PBEsol+D3(BJ) run on NaGaTe2 (space group I-42d), on the lattice of CuGaTe2 finished: CBM effective mass = 0.47 m_e
DFT-PBEsol run on Ta2WCN2 (space group P-6m2) finished: formation enthalpy = -0.76 eV/atom
DFT-PBEsol run on CoGa3 (space group P4/mmm) finished: elastic constant C44 = -8.18 GPa
PET-OMAD-S (machine-learned potential) run on rutile GeO2 (space group P42/mnm) finished: elastic constant C44 = 145.6 GPa, Γ-point frequency of the computational cell's topmost phonon branch = 809.6 cm^-1, Poisson's ratio (Voigt–Reuss–Hill average) = 0.263, polycrystalline P-wave velocity = 8.050 km s⁻¹, transverse elastic wave velocity in the polycrystal = 4.563 km s⁻¹, Debye temperature (elastic) = 715.2 K [expt.: C44 = 161.5 GPa (single crystal, ultrasonics), Poisson's ratio = 0.256 (rutile, 293 K, Hill average of single-crystal elastic constants, ultrasonic pulse), longitudinal speed of sound = 8.56 km/s (rutile, 293 K, Hill average of single-crystal elastic constants, ultrasonic pulse), transverse speed of sound = 4.9 km/s (rutile, 298 K), Debye temperature = 870 K (tetragonal)]